Calculated properties

When NiPtTe$_2$ (space group P-3m1) is calculated with MACE-MPA-0 (machine-learned potential), the energy of formation is -0.23 eV per atom. We ran DFT-PBEsol on Ga$_2$Al$_2$MgCdO$_8$ (space group Imm2) and found that its energy of formation is -2.39 eV per atom. We ran DFT-PBE on CdZn$_3$S$_2$Se$_2$ (space group Fmm2) and found that its energy of formation is -0.71 eV per atom. When MoP$_2$ (space group C2/m) is calculated with PET-MAD-S 1.6 (machine-learned potential), the energy of formation is -0.53 eV per atom. We ran MACE-MPA-0 (machine-learned potential) on NbTaN$_2$ (space group P-6m2) and found that its energy of formation is -1.09 eV per atom. When 1T-SnSe$_2$ (space group P-3m1) is calculated with PBEsol+D3, the energy of formation is -0.37 eV per atom. Experimentally, SnSe2 (P-3m1) has a formation enthalpy of -120 kJ/mol (298 K, thermochemical tables). When Al$_3$Ga$_3$Pd$_4$La$_2$ (space group P6/mmm) is calculated with PW91 (remark: doubtful: it includes the strain energy of another functional's geometry), the energy of formation is -0.80 eV per atom. We ran DFT-PBEsol on a free-standing 2D crystal of GaIn$_2$Sb$_3$Te$_9$ and found that its energy of formation is -0.13 eV per atom.